First-principles data

crystal & space group & system & method & remark & result & experiment \\
\hline
Ba2SSeTe2Ti & Immm & on the lattice of Ba2ZrSTe2Se & HSE & doubtful & calculated band gap 0.25 eV & - \\
ordered WGe0.75Si1.25 & Cm & +3.6% biaxial strain in the (010) plane, other dimensions held & LDA & - & density of states N(E) averaged over approximately EF ± 0.4 eV 0.230 states/eV per atom & - \\
Ag3BiSe4 & Pmm2 & - & WC & - & calculated band gap 0.00 eV & - \\
baddeleyite-type TiO2 & P21/c & - & r²SCAN & - & calculated smallest direct gap 2.700 eV & TiO2 (anatase, I41/amd): smallest direct gap = 3.5 eV \\
Fe5Hf & F-43m & +2% biaxial strain in the (001) plane, other dimensions held & PBEsol+DMFT & - & largest persistent d-electron local moment in the paramagnet 2.437 μ_B; maximum short-time (τ = 0) d-shell moment 2.712 μ_B & - \\
LaNO2Zr & Imma & - & r²SCAN & - & calculated band gap 2.29 eV & LaNO2Zr (Pnma): band gap = 2.8 eV \\
AlTiZn & P63/mmc & -2% uniaxial strain along [1-100] & r²SCAN & doubtful & density of states N(E) averaged over approximately EF ± 0.2 eV 0.476 states/eV per atom & - \\
CrHf2N4Ti & Pmm2 & - & SevenNet-l3i5 (machine-learned potential) & without LO-TO splitting & maximum zone-center phonon frequency (no LO-TO splitting) 520 1/cm & - \\